At the PBEsol level, TiIrSi2 (space group P21/m) shows a volume of 14 Å³/atom.
According to HSE06, Mg2ZnO3 (11-20) (space group P-3m1) (slab thickness = 7.5 Å) has a calculated band gap of 2.7 eV.
At the PBE+D3(BJ) level, a nanosheet of GaTe shows a calculated band gap of 1.5 eV.
At the PBEsol level, the (110) surface of MnAu4 (space group I4/m) (13.7 Å film) shows a calculated band gap of 0.0 eV.
At the LDA level, chalcopyrite CuInSe2 (110) (slab thickness = 8.2 Å) shows an ionization energy of 5.2 eV. In experiments on CuInSe2 (I-42d), the ionisation energy is 5.65 eV (single crystal, (011) face, photoelectron spectroscopy).
According to PBEsol, w-BN (10-10) (slab thickness = 8.8 Å) has an ionization energy of 6.4 eV.
At the PBEsol level, TaMoN2 (100) (space group Imm2) (slab thickness = 4.3 Å) shows a mean distance to the nearest neighbour of 2.098 Å, a distance between the film's outermost nuclei of 2.732 Å and a shortest distance between two atoms of 2.069 Å.
At the PBEsol level, FeCoPt2 (110) (space group Pmmm) (slab thickness = 4.3 Å) shows a work function of 5.3 eV.